Calculated properties

- Dy2Mg2AuGe3 (P63/mmc): r²SCAN formation energy -0.7 eV per atom
- cesium lutetium selenide (CsLuSe₂) (#194): HSE06 calculated band gap 2.7 eV
- SbP₂Se₃Cl₃ (#157): r2SCAN+rVV10 volume 30 Å³ per atom
- actinium aluminum iodide (AcAlI) (#164): rev-vdW-DF2 magnetic moment 0.0 μB per atom
- TiFe₆Co₃ intermetallic (#65): GGA-PBE volume 12 Å³ per atom
- sodium lanthanum ruthenium oxide (NaLa₂RuO₆) (#14): r²SCAN magnetic moment 0.0 μB per atom
- 1T-PtSe2 (P-3m1): r2SCAN+D4 calculated band gap of a free layer 1.58 eV
- chalcopyrite silver indium telluride: GGA-PBE formation energy -0.3 eV per atom; vs experimental value: formation enthalpy = -115 kJ/mol (at 298 K, by electromotive force measurements)